Calculated properties

HfZr$_2$N$_3$ [#10], (001)-plane biaxial strain: -0.75% / DFT (PBE) / computed bandgap 0.00 eV
alpha-LiFeO2-type LiInO$_2$, (001)-plane biaxial strain: -1.2% / DFT (PBEsol) / computed bandgap 1.87 eV; vs measured: unstrained LiInO2 (tetragonal, I41/amd): band gap 4.0 eV (powder, UV-vis diffuse reflectance)